Computed values

compound	space group	method	result	experiment
Fe<sub>5</sub>Ni	Cmmm	r2SCAN	magnetic moment on the nickel atom 1.03 Bohr magnetons	-
K2Mn2CrO6	C2	r2SCAN+U	magnetic moment on the chromium atom 2.40 Bohr magnetons	-
orthorhombic MnNiSi	-	r2SCAN	magnetic moment on the manganese atom 3.15 Bohr magnetons; magnetic moment on the nickel atom 0.10 Bohr magnetons; magnetic moment on the silicon atom -0.11 Bohr magnetons	ordered moment 2.4 μB (TiNiSi type, for Mn)
Li<sub>2</sub>MoCl<sub>6</sub>	R-3	r2SCAN+U+rVV10	magnetic moment on the molybdenum atom 1.46 Bohr magnetons	-
K<sub>3</sub>Cu<sub>2</sub>VCl<sub>9</sub>	P-3m1	r2SCAN+U	magnetic moment on the copper atom 0.33 Bohr magnetons; magnetic moment on the vanadium atom 1.79 Bohr magnetons	-
Cu<sub>2</sub>V<sub>3</sub>W(PO<sub>4</sub>)<sub>6</sub>	P1	r2SCAN+U	magnetic moment on the tungsten atom 0.40 Bohr magnetons	-
Sr<sub>2</sub>CaAlGe<sub>2</sub>	Ibam	r2SCAN	magnetic moment on the strontium atom 0.06 Bohr magnetons; magnetic moment on the calcium atom 0.05 Bohr magnetons; magnetic moment on the aluminum atom 0.04 Bohr magnetons	-
Ag5 Cl12 U1	P-1	r2SCAN+rVV10	magnetic moment on the uranium atom 1.12 Bohr magnetons	-
Sc<sub>2</sub>NiRh<sub>5</sub>B<sub>2</sub>	P4/mbm	r2SCAN	magnetic moment on the scandium atom -0.05 Bohr magnetons; magnetic moment on the nickel atom 1.00 Bohr magnetons	-
FePt2	Cmcm	r2SCAN	magnetic moment on the iron atom 3.41 Bohr magnetons	-
SnTaV<sub>2</sub>O<sub>8</sub>	Cmmm	r2SCAN+U	magnetic moment on the vanadium atom 1.25 Bohr magnetons	-
RbVO(PO<sub>4</sub>)	P2<sub>1</sub>2<sub>1</sub>2<sub>1</sub>	r2SCAN+U	magnetic moment on the vanadium atom 0.71 Bohr magnetons	-
Mn<sub>2</sub>TiSn	P4/mmm	r2SCAN	magnetic moment on the manganese atom 3.49 Bohr magnetons; magnetic moment on the titanium atom -1.41 Bohr magnetons; magnetic moment on the tin atom -0.08 Bohr magnetons	-
Na<sub>3</sub>Mn<sub>2</sub>ScSe<sub>6</sub>	C2/m	r2SCAN	magnetic moment on the manganese atom 4.01 Bohr magnetons; magnetic moment on the scandium atom 0.04 Bohr magnetons	-
Ac2 N4 Pu1	I4/mmm	r2SCAN	magnetic moment on the plutonium atom 2.23 Bohr magnetons	-
YbRuIrSi<sub>2</sub>	I-4m2	r2SCAN	magnetic moment on the ytterbium atom 0.32 Bohr magnetons	-
Fe<sub>6</sub>NiPt<sub>12</sub>	R-3	r2SCAN	magnetic moment on the iron atom 3.38 Bohr magnetons; magnetic moment on the nickel atom 0.92 Bohr magnetons	-
Tl<sub>2</sub>CuMnCl<sub>6</sub>	I4/m	r2SCAN+U	magnetic moment on the copper atom -0.50 Bohr magnetons; magnetic moment on the manganese atom 4.33 Bohr magnetons	-
Sr<sub>2</sub>NiFeO<sub>6</sub>	Fm-3m	r2SCAN+U	magnetic moment on the nickel atom 1.15 Bohr magnetons; magnetic moment on the iron atom 3.23 Bohr magnetons	-
Bi<sub>2</sub>NiCoO<sub>6</sub>	P2<sub>1</sub>/c	r2SCAN+U	magnetic moment on the nickel atom 1.63 Bohr magnetons	-
CoV<sub>2</sub>O<sub>6</sub>	C2/c	r2SCAN+U	magnetic moment on the cobalt atom 2.58 Bohr magnetons; magnetic moment on the vanadium atom 0.05 Bohr magnetons	CoV2O6 (C2/m): ordered moment 4.77 μB (for Co, including a large orbital part, at 4 K, by neutron diffraction, on a powder)
Ca2LaMg2In2	R-3m	r2SCAN	magnetic moment on the calcium atom 0.06 Bohr magnetons; magnetic moment on the lanthanum atom 0.14 Bohr magnetons	-
Fe<sub>3</sub>Co	Cmmm	r2SCAN	magnetic moment on the cobalt atom 2.04 Bohr magnetons	-
V<sub>4</sub>Mn<sub>3</sub>Fe	Pmmm	r2SCAN	magnetic moment on the iron atom 2.59 Bohr magnetons	-
cubic Laves phase GdFe<sub>2</sub>	-	r2SCAN	magnetic moment on the gadolinium atom 7.62 Bohr magnetons; magnetic moment on the iron atom -2.64 Bohr magnetons	-
Rb<sub>2</sub>CuMnBr<sub>6</sub>	I4/mmm	r2SCAN+U+rVV10	magnetic moment on the copper atom -0.40 Bohr magnetons; magnetic moment on the manganese atom 4.35 Bohr magnetons	-
V4Mn2Zn3C3	C2/c	r2SCAN	magnetic moment on the manganese atom 2.69 Bohr magnetons	-
NaMnCrCl<sub>6</sub>	P-31c	r2SCAN+U	magnetic moment on the manganese atom 4.50 Bohr magnetons; magnetic moment on the chromium atom 2.76 Bohr magnetons	-
Rb<sub>2</sub>KFeF<sub>6</sub>	Fm-3m	r2SCAN+U	magnetic moment on the iron atom 4.09 Bohr magnetons; magnetic moment on the fluorine atom 0.09 Bohr magnetons	-
Pu<sub>2</sub>AsCl<sub>2</sub>	P-3m1	r2SCAN+rVV10	magnetic moment on the plutonium atom 5.04 Bohr magnetons; magnetic moment on the arsenic atom -0.12 Bohr magnetons	-
PbAl3(BO3)4	R32	r2SCAN	magnetic moment on the lead atom 0.13 Bohr magnetons	-
Rb<sub>3</sub>Pu<sub>2</sub>Br<sub>8</sub>	C2/m	r2SCAN+U	magnetic moment on the plutonium atom 5.19 Bohr magnetons	-